GaAl2P3 (I-4m2) by DFT-LDA => calculated bandgap 1.43 eV
GaAlO3 (R3c), -1% (0001) biaxial strain by HSE06@PBE => calculated bandgap 5.48 eV; vs measured: GaAlO3 (alloy, R-3c): band gap 6.45 eV (film, XPS energy-loss onset)
β-Si3N4 (P63/m), started as P63 by DFT-LDA => calculated bandgap 4.05 eV; vs measured: Si3N4 (amorphous): band gap 5.0 eV (approximate value)
ZnCdSc4O8 (F-43m) by HSE => calculated bandgap 4.75 eV
In2Ga2Se3Te (Cm), +1% (100) biaxial strain by HSE06@PBE => calculated bandgap 0.52 eV
NbAsF (Cmmm) by DFT-LDA => calculated bandgap 0.00 eV
SnSi5Ge6 (P3m1), +1.5% (0001) biaxial strain by HSE => calculated bandgap 0.00 eV
cubic BAs (F-43m), +2.25% shear strain between [110] and [001] by GW (G₀W₀@PBE) => calculated bandgap 1.66 eV; vs measured: unstrained BAs (cubic (zinc blende), F-43m): band gap 1.82 eV (single crystal, 300 K, UV-visible absorption)
Pb2SSe (R-3m) by GGA-PBE => calculated bandgap 0.46 eV; vs measured: PbS0.5Se0.5 (alloy, Fm-3m): band gap 0.33 eV (300 K)
2H-zinc selenide by HSE06@PBE => calculated bandgap 2.40 eV; vs measured: band gap 2.83 eV (wurtzite, 300 K, direct)
MgGeAs2 (magnesium germanium arsenide) (I-42d) by DFT-LDA => calculated bandgap 0.57 eV
TiTaW6 (Pmmm), +1.6% (001) biaxial strain, out-of-plane dimension fixed by SCAN => calculated bandgap 0.00 eV
PdNi3GeSi3 (Pm), +2% axial strain along [010] at fixed cross-section by r2SCAN+rVV10 => calculated bandgap 0.00 eV
zincblende magnesium telluride by GW (G₀W₀@PBEsol) => calculated bandgap 3.59 eV; vs measured: band gap 3.4 eV (zincblende, direct, low temperature)
CuZn4O5 (R3m) by GGA-PBEsol => calculated bandgap 0.00 eV
Mo2O3S3 (C2/m) by r²SCAN => calculated bandgap 0.00 eV
PdS2 (palladium disulfide) (Pbca), -3% axial strain along [001] at fixed cross-section by PBE+D3(BJ) => calculated bandgap 0.00 eV; vs measured: unstrained PdS2 (Pbca): band gap 0.8 eV (powder, upper end of quoted experimental range 0.7-0.8 eV)
4H-SnS2 (P63mc), -0.8% biaxial strain in the (0001) plane by PBE+D3(BJ) => calculated bandgap 1.15 eV; vs measured: unstrained SnS2 (4-layer polytype, P63mc): band gap 2.22 eV (optical absorption)
α-gallium oxide by GGA-PBEsol => calculated bandgap 2.75 eV; vs measured: band gap 5.1 eV (α, corundum)
NbTaV2Si4 (Pmm2) by GGA-PBE => calculated bandgap 0.00 eV
CdInAlO4 (R3m) by GGA-PBEsol => calculated bandgap 1.00 eV
CsPbCl3 (cesium lead chloride) (Pnma), constrained to the CsPbBr3 lattice by GGA-PBE => calculated bandgap 3.28 eV
Sr2TiSnO6 (Amm2) by r²SCAN => calculated bandgap 3.03 eV
Li4SrSe2I2 (P4/mmm), -1% uniaxial strain along [110] by RPBE => calculated bandgap 2.42 eV